Simulation summary

With r2SCAN, we obtain for K2Na4Mn3O6 [C2/c] a maximum atom-resolved spin moment of 4.370 μB.

Calculations on aluminum nitride (AlN) [P6_3/mmc] with MEAM (force field) yield a frequency of the lowest Γ-point optical mode (negative values denote imaginary frequencies) of 174.6 cm^-1.

With r2SCAN, we obtain for ReMoSSe3 [P3m1] a density of states N(E) averaged over approximately E_F ± 0.2 eV of 0.389 states/eV per atom and a DOS spin polarization near E_F of 69.69 %.

Calculations on Ag2CuSn [P3m1] with WC (remark: doubtful) yield a ⟨v_F⟩ of 9.214 10⁵ m/s.

In experiments on Hf0.5Ti0.5O2 (orthorhombic, Pbcn), the optical gap is 3.42 eV (film, annealed, indirect allowed transition, XPS Hf:Ti 0.38:0.62, optical absorption). Calculations on ordered Hf0.5Ti0.5O2 [C2/m] (+4.5% biaxial strain in the (001) plane) with B3LYP+D3(BJ)-ATM yield a theoretical energy gap of 4.99 eV.

Calculations on Li2AgSn [F-43m] with PBEsol yield an E_f of -0.41 eV per atom.

With PBE, we obtain for TiWO5 [I4mm] (at 6 GPa) a theoretical minimum direct band gap of 0.826 eV.

With PBEsol, we obtain for ScZnAlO4 [R3m] (+2% biaxial strain in the (0001) plane, other dimensions held) a strain energy per atom of 10.71 meV atom⁻¹ and a half-trace of the in-plane stress tensor (compression negative) of 7.638 GPa.

Experiment gives unstrained BaTiO3 (Amm2) a volume of 12.85 Å³/atom (diffraction). With SevenNet-l3i5 (machine-learned potential), we obtain for orthorhombic perovskite barium titanate (+1.2% biaxial strain in the (100) plane) a cell volume per atom of 13.8 Å3/atom.

Calculations on ordered Zn0.5Cd0.5O [P4/mmm] with SCAN (remark: doubtful: it includes the strain energy of another functional's geometry) yield an E_f of -1.26 eV per atom.

Measurements on Au (Fm-3m) find a density of 19.3 g/cm³ (native gold) and a = 4.08 Å (fcc). With PBE, we obtain for fcc gold a density ρ of 18.21 g/cm3, a mean distance to the closest neighbouring atom of 2.939 Å, an a of 4.157 Å and a mean Au-site bond distance (CN = 12) of 2.939 Å.

Calculations on rhombohedral Sb [R-3m] with r2SCAN+D4 yield a density of states N(E) averaged over approximately E_F ± 0.4 eV of 0.134 states/eV per atom.

With HSE06@PBE, we obtain for AlSbO4 [P3121] (on the lattice of AlAsO4) a theoretical energy gap of 4.36 eV.

Calculations on ordered In0.2Ga0.8P0.2As0.8 [Cm] with PBEsol+D3 yield a theoretical minimum direct band gap of 0.479 eV.

With HSE06, we obtain for BiSi2NbO8 [I-4m2] (+0.75% uniaxial strain along [001]) a theoretical energy gap of 2.05 eV.

Calculations on RbTlF4 [P4/mbm] with PBE0 yield a theoretical minimum direct band gap of 5.219 eV.

Experimentally, La2O3 (P-3m1) has a band gap of 6.0 eV (approximate). Calculations on hexagonal lanthanum oxide [P-3m1] with GW (G0W0@PBE) yield a theoretical energy gap of 5.18 eV.

Calculations on Mg3Hg4S2Se5 [R3m] with PET-OMAD-S (machine-learned potential) yield a cell volume per atom of 26.6 Å3/atom.

With PET-OMat-S+D3(BJ) (machine-learned potential), we obtain for ordered AlSb0.75P0.25 [P-43m] (-1% biaxial strain in the (001) plane) a cell volume per atom of 26.4 Å3/atom.

With PW91, we obtain for ordered Ge0.25Si0.75O2 [C2] a m_e* of 0.71 m₀.

With SevenNet-l3i5 (machine-learned potential), we obtain for ordered Ca0.5Sr0.5Ti0.5Zr0.5O3 [F-43m] a cell volume per atom of 13.2 Å3/atom.

Calculations on ordered WSe1.75Te0.25 [Cm] (+1.6% uniaxial strain along [010]) with HSE06@PBE yield a theoretical energy gap of 1.22 eV.

Calculations on a sheet of germanium telluride (GeTe) with PBEsol yield an E_vac − E_CBM of 3.46 eV.

With HSE06@PBE, we obtain for RbAgO [I4/mmm] (on the lattice of CsAgO) a theoretical energy gap of 2.91 eV.

Calculations on MgVPBr [P4/mmm] with PBEsol (remark: doubtful: it includes the strain energy of another functional's geometry) yield an E_f of -0.33 eV per atom.

Calculations on VFeP [F-43m] with PBEsol yield a theoretical minimum direct band gap of 0.978 eV.

With rev-vdW-DF2, we obtain for ordered PbHf0.5Ti0.5O3 [P4mm] (remark: doubtful: it includes the strain energy of another functional's geometry) an energy relative to the Pmm2 phase of -6.13 meV atom⁻¹.

Calculations on La3Au3As4 [I-43d] with r2SCAN yield an E_f of -1.07 eV per atom.

In the lab, ZrAg (P4/nmm) shows a volume of 19.85 Å³/atom (diffraction). Calculations on B11 ZrAg [P4/nmm] with r2SCAN yield a cell volume per atom of 20.0 Å3/atom.

When ZnS (F-43m) is measured, the static permittivity is 8.9 (300 K, oscillator fit to infrared reflectivity). Calculations on wurtzite zinc sulfide with PBEsol yield a total (electronic + ionic) dielectric constant of 8.9.

Calculations on LiNbO3-type lithium tantalate (+0.5% biaxial strain in the (0001) plane) with PBE (remark: doubtful) yield a hole effective mass m_h* harmonically averaged over directions of 2.041 m₀.

With SevenNet-0 (machine-learned potential), we obtain for HfZrMoN3 [P3m1] an incompressibility of 210 GPa.